First-principles data

Compound & Symmetry & System & measured & Method & Remark & Result \\
\hline
Sr2Ca2Mg2Sb2AsP & Cm & - & - & DFT-HSE06 & - & energy of formation -1.11 eV per atom \\
cubic AgNa$_3$Cl$_3$Br & Pm$\bar{3}$m & - & - & r²SCAN+D3(BJ) & - & energy of formation -1.73 eV per atom \\
In4GaP3As2 & R3m & - & - & DFT-HSE06 & - & computed smallest direct gap 0.713 eV \\
monoclinic PtNiNb & C2/c & biaxial ε$_∥$ = +4.5%, (001) plane & - & DFT-r2SCAN & without LO-TO splitting & top optical phonon 263 cm⁻¹ \\
monoclinic Zn$_2$SeS & Cm & - & - & PET-OMat-S (machine-learned potential) & - & energy of mixing from ZnS and ZnSe in the P63mc structure 5.815 meV/atom \\
hexagonal GeO$_2$ & - & +4.5% shear deformation between [1$\bar{1}$00] and [11$\bar{2}$0] & - & rigid-ion Morse (force field) & - & energy relative to the unstrained cell 3.184 meV/atom; shear stress 1.373 GPa \\
cubic Cd$_2$Pt & Fm$\bar{3}$m & - & - & DFT-r2SCAN & - & lattice constant a 6.379 Å; density 10.74 g/cm³; mean distance to the nearest neighbour 2.762 Å; mean distance from Pt to its 8 nearest neighbours 2.762 Å \\
CsBrF2 & Pnnm & at 2 GPa & - & r²SCAN+D4 & - & volume 23.4 Å³ per atom \\
tetragonal OsKCsO$_4$ & I$\bar{4}$ & - & - & DFT-PBEsol & - & lowest optical phonon at the zone centre (negative if imaginary) 59.83 cm⁻¹; mean electronic relative permittivity 2.519; long-wavelength refractive index (mean over directions) 1.587 \\
cubic AlSr$_3$O & Pm$\bar{3}$m & fixed Sr$_3$InO cell & - & TM & - & density of states within about 0.2 eV of the Fermi level 0.958 states/eV per atom \\
tetragonal K$_2$Cs$_2$OAt$_2$ & I4/mmm & - & - & SG4 & - & highest zone-centre vibration of the computed cell 260.8 cm⁻¹ \\
tetragonal BeHgC$_4$N$_4$S$_4$ & I$\bar{4}$ & - & - & DFT-r2SCAN & doubtful: two programs disagree under PBEsol & volume 19.4 Å³ per atom \\
cubic Sc$_3$LaS$_4$ & Pm$\bar{3}$m & +1.5% biaxial strain parallel to (001), zero out-of-plane strain & - & DFT-r2SCAN & - & lowest optical phonon at the zone centre (negative if imaginary) 90.92 cm⁻¹ \\
cubic ScOF & F$\bar{4}$3m & - & - & B1WC & - & computed band gap 6.46 eV \\
hexagonal PdTiGe & P$\bar{6}$m2 & - & PdTiGe (P-62m): volume 15.52 Å³/atom (293 K, diffraction) & DFT-r2SCAN & - & volume 15.3 Å³ per atom \\
Nb3Ru4Cu & I4/mmm & -3.6% biaxial strain in the (001) plane & - & DFT-r2SCAN & - & lowest optical phonon at the zone centre (negative if imaginary) 120.7 cm⁻¹ \\
YSi & P21/m & - & - & WC & - & density of states within about 0.4 eV of the Fermi level 0.551 states/eV per atom \\
hexagonal Nb$_3$C$_2$P & P6$_3$/mmc & - & - & DFT-HSE06 & - & density of states within about 0.4 eV of the Fermi level 0.355 states/eV per atom \\
orthorhombic Ga$_2$Zr$_3$Ti & Fmm2 & - & - & MACE-MPA-0 (machine-learned potential) & - & lowest optical phonon at the zone centre (negative if imaginary) 60.43 cm⁻¹ \\
antiperovskite Mg$_3$NAs & Pm$\bar{3}$m & 10 GPa & - & DFT-r2SCAN & - & volume 13.6 Å³ per atom \\
cubic CdSiF$_6$ & Fm$\bar{3}$m & 16 GPa & - & DFT-HSE06 & - & computed band gap 8.69 eV \\
tetragonal Al$_5$CuTi & P4/mmm & - & - & DFT-HSE06 & without LO-TO splitting & top optical phonon 344 cm⁻¹ \\
cubic InIrZrMg & F$\bar{4}$3m & [110] axis strained uniaxially by -3% & - & TM & - & volume 17.6 Å³ per atom \\
tetragonal AlPt$_2$ScCa & I$\bar{4}$m2 & - & - & mBEEF & - & volume 20.4 Å³ per atom \\
cubic TlPt$_3$ & Pm$\bar{3}$m & - & - & DFT-r2SCAN & - & density of states within about 0.4 eV of the Fermi level 0.708 states/eV per atom; highest zone-centre vibration of the computed cell 166.1 cm⁻¹ \\
orthorhombic WHfO$_4$ & Cmmm & - & - & OFR2 & - & density of states within about 0.2 eV of the Fermi level 0.728 states/eV per atom \\
orthorhombic InHg$_2$AgSe$_2$S$_2$ & Fmm2 & - & - & r²SCAN+SOC & - & volume 26.8 Å³ per atom \\
La4Ga3Si5 & Cm & - & - & PET-OMat-S (machine-learned potential) & - & shear modulus (Hill average) 44.04 GPa; Young's modulus (Hill average) 109.0 GPa; Poisson's ratio (Hill average) 0.237; longitudinal speed of sound in a polycrystal 4.776 km/s; transverse speed of sound in a polycrystal 2.803 km/s; elastic Debye temperature 328.4 K \\
Fe3Al & Fm-3m & +3.6% biaxial strain in the (111) plane, other dimensions held & - & DFT-r2SCAN & - & mean distance to the nearest neighbour 2.502 Å; shortest distance from Fe to its first shell of neighbours 2.498 Å; longest distance from Fe to its first shell of neighbours 2.590 Å \\
rhombohedral ZnPbSe$_2$ & R3m & - & - & DFT (LDA) & - & elastic constant C13 28.33 GPa; elastic constant C33 86.40 GPa; elastic constant C44 12.65 GPa; Poisson's ratio (Hill average) 0.334 \\
hexagonal MgCN$_2$ & P6$_3$/mmc & - & - & MACE-MPA-0 (machine-learned potential) & - & volume 11.5 Å³ per atom \\
monoclinic ZnCu$_2$SiS$_2$Se$_2$ & C2 & - & - & PBEsol+U & - & computed band gap 1.24 eV \\